DFT results

Formula; Symmetry; Case; Functional; Result; experiment
InF3; R-3c; Pb substituting for In, 1 in 8; MACE-MPA-0 (machine-learned potential); ΔE_sub 1.88 eV; -
Sc₃Al₂N₅; C2/m; neutral aluminum-on-scandium antisite (AlSc) (site 1 of 2), 30-atom simulation cell, with respect to the elemental phases; MACE-MPA-0+D3(BJ) (machine-learned potential); formation energy 1.57 eV; -
Ga₃AlN₃P; Cm; (010) facet, 8.3 Å slab; PET-OMat-S (machine-learned potential); γ_surf 0.76 J/m2; -
zircon-type LuPO4; I41/amd; (110) surface, 9.6 Å film; HSE06@PBE; calculated lowest direct band-gap energy E_dir 6.479 eV; bulk LuPO4 (I41/amd): optical gap 8.6 eV (host exciton creation energy)
SrCu₄As₂; R3̄m; -; PBE; "lattice constant a 4.202 Å; unit-cell parameter c 23.73 Å; density 6.750 g/cm^3; average nearest-neighbor distance ⟨dNN⟩ 2.562 Å; shortest interatomic distance d_min 2.454 Å"; a = 4.203, c = 23.452 Å (diffraction)
LaY3O6; P3m1; -; PBEsol; mean atomic volume 13.9 Å3/atom; -
Ag₂GaAlO₄; P3̄m1; -; PBE; CBM effective mass 0.36 m₀; -
TaS₂; R3̄m; atomically thin sheet, 3L; LDA; E_vac − EF 5.38 eV; TaS2 (P63/mmc): work function 5.6 eV
InGa₂AlSbAs₃; Cm; -; SevenNet-l3i5 (machine-learned potential); mean atomic volume 26.5 Å3/atom; -
rock-salt HfN; Fm3̄m; oxygen substituting for nitrogen (ON), 1 out of 27; LDA; electronic DOS in a window of about ±0.4 eV centered on the Fermi energy 0.284 states/eV per atom; -
ZnAl₂O₄; I4₁/amd; -; HSE06; "calculated maximum gap around the Fermi energy 5.936 eV; calculated HOMO-LUMO energy gap ΔEHL 5.936 eV"; -
CoCu₂; I4/mmm; (001) facet, 16.5 Å slab; LDA; magnetization M 0.50 μB per atom; -
RbLaO₂; R3̄m; (112̄0) facet, 3.8 Å slab; PBE; ionization energy 3.35 eV; -
Ni3N; P6322; neutral Ni vacancy, 24-atom cell, Ni-rich; MACE-MPA-0 (machine-learned potential); formation energy 0.74 eV; -
InGa₃AlAs₅; Imm2; -; PET-MAD-S 1.6 (machine-learned potential); lowest zone-center optical phonon frequency (negative if imaginary) 51.69 cm^-1; -
GeSiS4; I-4; -; PBE; mean atomic volume 24.0 Å3/atom; -